Computed values

K<sub>2</sub>TeO<sub>4</sub> (space group I4/mmm, #139) / r²SCAN / crystal density: 4.299 g/cc / nearest-neighbor distance averaged over all atoms: 2.131 Å / a-axis length: 3.959 Å / c-axis lattice parameter: 13.30 Å / mean bond length between the K site and its 9 nearest neighbours: 2.830 Å
VInSbF<sub>6</sub> (space group P3, #143), -1% biaxial strain in the (0001) plane / r2SCAN+rVV10 / net spin moment: 0.3 μB per atom
Mg<sub>2</sub>Zn<sub>2</sub>STe<sub>3</sub> (space group Pmm2, #25), +3% uniaxial strain along [100], other dimensions held / r²SCAN / nearest-neighbor distance averaged over all atoms: 2.570 Å / distance from sulfur to the closest atom in its first coordination shell: 2.466 Å / maximum distance from S to its first-shell neighbors: 2.526 Å
SrHg<sub>2</sub>Ge<sub>2</sub> (space group I4/mmm, #139) / GGA-PBEsol / density of states within about 0.2 eV of the Fermi energy: 0.368 states/eV per atom
SO<sub>2</sub> (space group P2<sub>1</sub>2<sub>1</sub>2<sub>1</sub>, #19), at 2 GPa / PET-OMat-S+D3(BJ) (machine-learned potential) / volume per atom: 15 Å³/atom; vs experiment: SO2 (Aea2) at ambient pressure: volume 18.45 Å³/atom (143 K, diffraction)
TiSHI (space group R3m, #160) / TASK / hole effective mass m<sub>h</sub>* harmonically averaged over directions: 1.111 mₑ
InGa2Al3As6 (space group P3m1) / r2SCAN+SOC / E<sub>form</sub>: -0.5 eV/atom
PrAuSi (space group P6<sub>3</sub>mc, #186) / optPBE-vdW / E<sub>form</sub>: -0.8 eV/atom
PbNb<sub>2</sub>O<sub>6</sub> (space group C2/m, #12), -3% biaxial strain in the (001) plane / ωB97X / calculated lowest direct bandgap: 9.222 eV
MgV<sub>2</sub>I<sub>6</sub> (space group C2/m, #12) / PET-OMat-S+D3(BJ) (machine-learned potential) / E<sub>form</sub>: -0.9 eV/atom
pyrite-type GeN<sub>2</sub> (space group Pa-3, #205) / GGA-PBEsol / E<sub>form</sub>: 0.0 eV/atom
CsKPH (space group P3m1, #156) / BEEF-vdW / volume per atom: 35 Å³/atom
Ga3As2Sb (space group P63mc) / GGA-PBEsol / calculated band gap E<sub>g</sub>: 0.0 eV
ZnCdAs<sub>4</sub> (space group P2/m, #10) / GGA-PBEsol / density of states within about 0.4 eV of the Fermi energy: 0.389 states/eV per atom / highest phonon frequency at q = 0 for the cell used in the calculation: 202.6 cm-1 / mixing energy relative to CdAs<sub>2</sub> and ZnAs<sub>2</sub> in the P-3m1 structure: 12.87 meV atom⁻¹
LuScTe2BrCl (space group Pmm2), -3% biaxial strain in the (001) plane / TASK / calculated band gap E<sub>g</sub>: 1.1 eV
WPd<sub>2</sub>Ag (space group P4/mmm, #123) / PET-MAD-S 1.6 (machine-learned potential) / c<sub>44</sub>: 81.36 GPa / isotropic Poisson ratio (VRH): 0.312 / longitudinal sound speed in the polycrystalline material: 4.332 km/s / transverse sound velocity v<sub>t</sub> of the polycrystalline aggregate: 2.263 km/s / Debye temperature Θ<sub>D</sub> from the average sound velocity: 301.3 K
hexagonal Al<sub>4</sub>SiC<sub>4</sub>, +0.75% uniaxial strain along [11-20] / r²SCAN / calculated lowest direct bandgap: 2.145 eV; vs experiment: unstrained Al4SiC4 (hexagonal wurtzite-type Al4SiC4, P63mc): smallest direct gap 3.2 eV (phase modulated spectroscopic ellipsometry)
Li<sub>2</sub>Ag<sub>2</sub>SeTe (space group P-6m2, #187) / HSE (remark: doubtful: it includes the strain energy of another functional's geometry) / E<sub>form</sub>: -0.6 eV/atom
InGa<sub>2</sub>Al<sub>3</sub>P<sub>6</sub> (space group Pmm2, #25) / GFN1-xTB (tight binding) / softest optical mode frequency at q = 0 (negative if unstable): 61.96 cm-1
Mn<sub>3</sub>WV<sub>8</sub> (space group P-4m2, #115) / PBEsol+DMFT / calculated band gap E<sub>g</sub>: 0.0 eV
HfSiO4 (space group P63mc) / SCAN (remark: doubtful: it includes the strain energy of another functional's geometry) / E<sub>form</sub>: -3.3 eV/atom; vs experiment: HfSiO4 (hafnon (zircon structure), I41/amd): formation enthalpy -2050.6 kJ/mol (298 K, drop solution calorimetry)
Ba<sub>2</sub>AuO<sub>2</sub>I (space group R-3m, #166) / GGA-PBEsol / static k value: 9
YZr2Ni2 (space group I4/mmm) / optB86b-vdW (remark: doubtful: it includes the strain energy of another functional's geometry) / E<sub>form</sub>: -0.3 eV/atom
Y2IrNiB2N2 (space group P-4m2) / GGA-PBEsol (remark: without LO-TO splitting) / highest-frequency Γ mode without LO–TO splitting: 1003 cm-1
Nb<sub>3</sub>MoSi<sub>2</sub>Ge<sub>2</sub> (space group Pmm2, #25) / GGA-PBEsol / softest optical mode frequency at q = 0 (negative if unstable): 65.97 cm-1
SrAlGaSe4 (space group Ama2, orthorhombic) / HSE (remark: doubtful) / hole effective mass m<sub>h</sub>* harmonically averaged over directions: 0.675 mₑ
ScTi2Ga4 (space group I4/mmm) / r²SCAN / electrical resistivity at 300 K: 33 μΩ cm
Ge<sub>5</sub>Si<sub>3</sub> (space group Pm, #6), +1.2% biaxial strain in the (001) plane / Tersoff (force field) / softest optical mode frequency at q = 0 (negative if unstable): 115.1 cm-1
ZrRhBi (space group F-43m, #216), -2% biaxial strain in the (001) plane / RS-DDH / calculated band gap E<sub>g</sub>: 1.2 eV
AlB2-type NbB<sub>2</sub> (space group P6/mmm, #191) / GGA-PBEsol / density of states within about 0.4 eV of the Fermi energy: 0.336 states/eV per atom / direction-averaged ω<sub>p</sub>: 8.505 eV / basal-plane Drude plasma energy ħω_p: 8.373 eV / Drude plasma frequency for light polarized along c: 8.765 eV / direction-averaged ρλ: 6.045 10⁻¹⁶ Ω m² / ρλ figure of merit for basal-plane transport: 6.160 10⁻¹⁶ Ω m²
In<sub>6</sub>WO<sub>12</sub> (space group R-3, #148) / r²SCAN / a-axis length: 9.518 Å / c-axis lattice parameter: 8.950 Å / crystal density: 7.554 g/cc / nearest-neighbor distance averaged over all atoms: 2.020 Å / distance from indium to the closest atom in its first coordination shell: 2.074 Å / maximum distance from In to its first-shell neighbors: 2.292 Å; vs experiment: a = 9.494, c = 8.952 Å
Hf<sub>2</sub>Ti<sub>3</sub>Rh (space group R-3m, #166) / GGA-PBEsol / softest optical mode frequency at q = 0 (negative if unstable): 102.3 cm-1 / 300 K lattice-scattering resistivity in the basal plane: 81.70 μΩ cm / 300 K lattice-scattering resistivity along c: 59.38 μΩ cm / electron-phonon coupling strength λ: 0.608 / electron mean free path (EMFP) at 300 K: 2.152 nm